First-principles data

Calculations on NbAuIn₂ [P4/mmm, #123] (at the lattice parameters of NbCuIn₂) with r2SCAN meta-GGA yield a density of electronic states g(E) within roughly 0.2 eV on either side of the Fermi level of 0.260 states/eV per atom, a Fermi velocity averaged over the Fermi surface of 5.927 10⁵ m/s, a Drude plasma energy ħω_p averaged over directions of 4.369 eV, an unscreened plasma energy in the basal plane of 4.402 eV, a Drude plasma frequency for light polarized along c of 4.303 eV and a (ρλ)_avg over directions of 21.00 10⁻¹⁶ Ω m².
Calculations on Fe₂SnGe [P4/mmm, #123] with r2SCAN meta-GGA (remark: without LO-TO splitting) yield a highest phonon wavenumber at q = 0 (without LO–TO splitting) of 295 cm^-1.
With PET-OMat-S (machine-learned potential), we obtain for HfVC [Fmmm, #69] a Voigt–Reuss–Hill shear modulus of 100.2 GPa, an E_VRH of 258.7 GPa, a Poisson's ratio from the Hill-averaged bulk and shear moduli of 0.291, an isotropic aggregate V_P of 5.610 km/s, a v_t (polycrystal) of 3.043 km/s and a θ_D from the mean sound velocity of 437.3 K.
With r2SCAN meta-GGA, we obtain for TiCoZn [Cmcm] (on the lattice of ZrCoZn) an average nearest-neighbor distance ⟨d_NN⟩ of 2.552 Å and a mean Ti-site bond distance (CN = 15) of 2.968 Å.
With DFT-LDA, we obtain for Ag₂Te₂S [C2/m, #12] a formation enthalpy of 0.07 eV atom⁻¹.
In experiments on unstrained NaH2N (Fddd), the volume is 11.79 Å³/atom (diffraction). Calculations on NaH₂N [P-42₁m, #113] (-0.5% (001) biaxial strain) with rVV10 yield an atomic volume of 9.7 Å³ per atom.
With PET-OMat-S (machine-learned potential), we obtain for Ag₂HgSiS₂Se₂ [C2, #5] a formation enthalpy of -0.29 eV atom⁻¹.
With B1WC, we obtain for Na₂ZnHfSeS₃ [Cm, #8] a theoretical minimum direct band gap of 2.988 eV.
As measured, unstrained WSe2 (P63/mmc) has a highest zone-centre phonon of 310 cm⁻¹ (resonant Raman scattering). Calculations on 2H-tungsten diselenide (strained +3.6% in shear between [11-20] and [1-100]) with GFN1-xTB (tight binding) (remark: without LO-TO splitting) yield a highest phonon wavenumber at q = 0 (without LO–TO splitting) of 311 cm^-1.
Calculations on Mg3Pb4S7 [R-3m] (+1.5% uniaxial strain along [0001]) with r2SCAN meta-GGA yield a theoretical minimum direct band gap of 1.284 eV.
Calculations on SrCdOSe [P63mc] with MACE-MPA-0 (machine-learned potential) yield a formation enthalpy of -1.73 eV atom⁻¹.
Calculations on Zr₂Ir [I4/mcm, #140] (strained +1.5% in shear between [100] and [001]) with HSE06 hybrid DFT (remark: without LO-TO splitting) yield a highest phonon wavenumber at q = 0 (without LO–TO splitting) of 206 cm^-1.